First-principles data

1. zinc-blende cadmium telluride: r2SCAN volume 35.2 A^3/atom [observed: volume 34.01 Å³/atom (diffraction)]
2. tetragonal Sr4Nb3O10 (space group I4/mmm): r2SCAN+rVV10 volume 13.6 A^3/atom
3. trirutile-type nickel antimonate: r2SCAN volume 11.1 A^3/atom
4. tetragonal gadolinium disilicide (space group I4_1/amd): r2SCAN volume 19.4 A^3/atom